## Mg6Te5Se (C2/m)
M05 results
computed smallest valence-to-conduction band gap at the same k-point: 2.050 eV

## PtC2O4 (P21/c)
evGW@r²SCAN results
computed smallest valence-to-conduction band gap at the same k-point: 4.442 eV
median of the optical transition energies: 11.13 eV

## BeCdSeTe (P-4m2)
M06-SX results
computed smallest valence-to-conduction band gap at the same k-point: 2.236 eV

## CuAg3Cd2Ge2S2Te6 (P1), at 2 GPa
HSE06 results
computed smallest valence-to-conduction band gap at the same k-point: 0.830 eV

## RuIn3 (P42/mnm), (110) in-plane biaxial strain of +0.75%
HSE06 results
computed smallest valence-to-conduction band gap at the same k-point: 1.056 eV
energy relative to the unstrained structure: 1.100 meV per atom
average in-plane normal stress (+ tensile, − compressive): 1.355 GPa

## Ga4PAsSb2 (Amm2), at a pressure of 1 GPa
HSE06 results
computed smallest valence-to-conduction band gap at the same k-point: 0.779 eV
median of the optical transition energies: 4.464 eV

## Al7PAs2Sb4 (R3m), at a pressure of 2 GPa
HSE06 results
computed smallest valence-to-conduction band gap at the same k-point: 1.121 eV
hole effective mass m_h* harmonically averaged over directions: 0.288 m_e

## Sr4BaS5 (I4/m)
TPSSh results
computed smallest valence-to-conduction band gap at the same k-point: 3.273 eV

## C32H16O6 (P21/c), at a pressure of 2 GPa
r²SCAN+D3(BJ) results
computed smallest valence-to-conduction band gap at the same k-point: 0.864 eV

## ZnInGaSe3Te (P1)
PBEsol results
computed smallest valence-to-conduction band gap at the same k-point: 1.005 eV

## Sr3MoO6 (C2/m), at a pressure of 20 GPa
r²SCAN results
computed smallest valence-to-conduction band gap at the same k-point: 3.104 eV

## GeSc2Te4 (I-4m2)
optB88-vdW results
computed smallest valence-to-conduction band gap at the same k-point: 0.260 eV

## Na6Si2O7 (sodium pyrosilicate) (P2/c)
r²SCAN results
computed smallest valence-to-conduction band gap at the same k-point: 4.082 eV

## rock-salt CsF (Fm-3m)
PBEsol results
computed smallest valence-to-conduction band gap at the same k-point: 5.614 eV

## Ag2CaSnO4 (P2/m)
HSE06 results
computed smallest valence-to-conduction band gap at the same k-point: 1.560 eV

## NaNbWO6 (P-421m), (001) in-plane biaxial strain of -0.5%
PBEsol results
computed smallest valence-to-conduction band gap at the same k-point: 2.437 eV

## ScIn2Ga2N5 (R3m)
LDA results
computed smallest valence-to-conduction band gap at the same k-point: 0.757 eV

## ordered In0.75Ga0.25S (Cm), (100) in-plane biaxial strain of -2%
rSCAN results
computed smallest valence-to-conduction band gap at the same k-point: 1.649 eV

## enargite-type copper selenophosphate, under uniaxial strain of +2% in the [100] direction
GW (G₀W₀@r²SCAN) results
remark: doubtful: the result may owe much to the strain of another method's geometry
computed smallest valence-to-conduction band gap at the same k-point: 0.601 eV
observed: unstrained Cu3PSe4 (Pmn21): band gap = 1.4 eV (powder, 295 K, diffuse reflectance)

## CH3N3O2Se (P-1), at 4 GPa
HSE06+D3(BJ) results
computed smallest valence-to-conduction band gap at the same k-point: 5.000 eV

## B4BiAsSb2 (Amm2)
HSE06 results
computed smallest valence-to-conduction band gap at the same k-point: 1.040 eV

## K3Na2AuO2Te (P-4m2), (001) in-plane biaxial strain of -1%
HSE06 results
computed smallest valence-to-conduction band gap at the same k-point: 2.875 eV
hole effective mass m_h* harmonically averaged over directions: 1.050 m_e
energy relative to the unstrained structure: 0.893 meV per atom
average in-plane normal stress (+ tensile, − compressive): -0.540 GPa

## Pb3Ge5Se2Te6 (Cm)
LDA results
computed smallest valence-to-conduction band gap at the same k-point: 0.441 eV

## orthorhombic tantalum(V) nitride, +3% [100] uniaxial strain, lateral dimensions fixed
r²SCAN results
computed smallest valence-to-conduction band gap at the same k-point: 1.742 eV